r2SCAN predicts that Tl3SbS3 (R3m) has an average electron effective mass of 0.39 mₑ. Experimentally, it has an electron mass of 0.12 m_e (10 K, from exciton line shapes in wavelength-modulated reflection).
LDA gives Ga2 O6 Zn3 (R3m) (+4.5% shear strain between [11-20] and [1-100]) an average electron effective mass of 0.16 mₑ.
PBE predicts that A-type Y2O3 (P-3m1) has an average electron effective mass of 0.80 mₑ.
LDA gives Al1 Ga1 In2 Se6 (Cm) an average electron effective mass of 0.15 mₑ.
PBE gives potassium acid fluoride (I4/mcm) (+1.5% uniaxial strain along [100]) an average electron effective mass of 0.57 mₑ.
PBE predicts that zircon (ZrSiO4) has an average electron effective mass of 3.10 mₑ.
PBEsol gives Hf1 O6 Sr2 Zr1 (P4/mmm) (at 8 GPa) an average electron effective mass of 0.46 mₑ.
PW91 gives Al2 As1 Sb1 (C222) an average electron effective mass of 0.20 mₑ.
PBE predicts that In2ScAlN4 (Cm) has an average electron effective mass of 0.18 mₑ.
r2SCAN gives Li2 N2 O3 S3 (C2) an average electron effective mass of 1.99 mₑ.
r2SCAN+SOC gives Be3 Hg1 S2 Se2 (Pmm2) an average electron effective mass of 0.30 mₑ.
PBE+D3 gives InGaSSe (P-6m2) an average electron effective mass of 0.13 mₑ.
LDA gives a sheet of InGaS2 (on the lattice of InGaSe2) an average electron effective mass of 0.20 mₑ.
rSCAN predicts that O6 Pb1 Sr2 Ti1 (I4/m) has an average electron effective mass of 0.39 mₑ.
PBE+D3(BJ) gives MoSSe (P-6m2) (+1.2% biaxial strain in the (0001) plane) an average electron effective mass of 0.61 mₑ.
PBEsol predicts that Al2 Ga1 N4 Sc1 (Pm) (+4.5% biaxial strain in the (010) plane, other dimensions held) has an average electron effective mass of 0.28 mₑ.
LDA predicts that zirconium titanate (P21/m) (at 6 GPa) (remark: doubtful: the cell's symmetry or starting geometry may have kept it from a lower structure) has an average electron effective mass of 0.99 mₑ.
PBEsol predicts that rosiaite (lead metaantimonate) (+2.4% biaxial strain in the (10-10) plane, other dimensions held) has an average electron effective mass of 0.39 mₑ.
LDA predicts that Sc2Ge2S5 (P-3m1) has an average electron effective mass of 0.35 mₑ.
PBEsol predicts that S2 Se1 Te1 Zn4 (R3m) has an average electron effective mass of 0.11 mₑ.
PBEsol gives LiAgH2O2 (Pma2) an average electron effective mass of 1.08 mₑ.
RPBE gives Hf1 O8 Ti2 Zr1 (Pm) (-2% uniaxial strain along [001]) an average electron effective mass of 0.99 mₑ.
PBE+D3 predicts that alpha-mercury(II) sulfide has an average electron effective mass of 0.73 mₑ. In experiments on HgS (sphalerite, F-43m), the electron mass is 0.045 m_e.
PBE gives Sc3AlO6 (R3) an average electron effective mass of 2.39 mₑ.
optB86b-vdW predicts that K2Li8TaNbO10 (P1) (+0.8% biaxial strain in the (010) plane) (remark: doubtful) has an average electron effective mass of 5.60 mₑ.
PBE+D3(BJ) predicts that selenium disulphide (C2) (at 1 GPa) (remark: doubtful) has an average electron effective mass of 0.29 mₑ.
AM05 gives Hf1 O8 Zr3 (P-4m2) (-4.5% biaxial strain in the (001) plane, other dimensions held) an average electron effective mass of 0.90 mₑ.
r2SCAN+D3(BJ) gives lanthanum yttriate (P-3m1) (-1.6% biaxial strain in the (0001) plane) (remark: doubtful) an average electron effective mass of 1.09 mₑ.
PBE predicts that Al2 Lu1 O6 Sc1 (R3) (remark: doubtful) has an average electron effective mass of 3.97 mₑ.
PBEsol predicts that Ga1 In1 O6 Sc2 (P-6m2) has an average electron effective mass of 0.39 mₑ.
LDA predicts that Ga1 In1 N4 Sc2 (Pmm2) (-0.5% biaxial strain in the (001) plane) has an average electron effective mass of 0.50 mₑ.
rev-vdW-DF2 gives Ba2 Bi1 O6 Ta1 (Pmm2) an average electron effective mass of 1.17 mₑ.